Task: estimate the mBJ result for trigonal SrSbAsO$_6$ (space group P$\bar{3}$1m).
Answer: electron effective mass m* 0.75 m₀

Q: What does r2SCAN+rVV10 give for orthorhombic SnBr$_2$ (space group Pnma) (uniaxial strain ∥ [001]: +3%, transverse dimensions constant)?
A: The electron effective mass m* is 0.63 m₀.

Task: estimate the r2SCAN result for orthorhombic Bi$_2$S$_3$ (space group Pccn) (+0.8% biaxial strain parallel to (001)) (remark: doubtful).
Answer: electron effective mass m* 0.36 m₀
In experiments on Bi2S3 (Pnma), the electron mass is 0.76 m_e (polycrystal, 3.4e+19 carriers per cm³, 295 K).

Q: What does HSE06 give for trigonal CaZrSeO$_6$ (space group P312)?
A: The electron effective mass m* is 0.56 m₀.

Task: estimate the r2SCAN result for monoclinic RbAgCdS$_2$ (space group P2/c).
Answer: electron effective mass m* 0.37 m₀

Q: What does r2SCAN+rVV10 give for monoclinic C$_6$H$_{18}$Cl$_4$P$_2$Si (space group P2$_1$/c) (under 1 GPa) (remark: doubtful)?
A: The electron effective mass m* is 2.40 m₀.

Task: estimate the PBEsol result for KLaZr2O6 (space group P4/mmm).
Answer: electron effective mass m* 0.56 m₀

Q: What does PBEsol give for Y3NbO7 (space group Cmcm) (+2.4% biaxial strain in the (001) plane) (remark: doubtful)?
A: The electron effective mass m* is 1.50 m₀.

Task: estimate the PBEsol result for monoclinic SrCu$_2$Se$_2$ (space group C2/c).
Answer: electron effective mass m* 0.36 m₀

Q: What does r2SCAN+D3(BJ) give for LiCaCl3 (space group Cmc21)?
A: The electron effective mass m* is 1.21 m₀.

Q: What does PBEsol give for tetragonal PdZnC$_4$N$_4$ (space group P4$_2$/mcm) (under 3 GPa)?
A: The electron effective mass m* is 1.49 m₀.

Task: estimate the PBEsol result for monoclinic Li$_4$Ba$_2$SrCaP$_4$ (space group C2/m) (uniaxial [100] strain of +0.75%) (remark: doubtful).
Answer: electron effective mass m* 0.45 m₀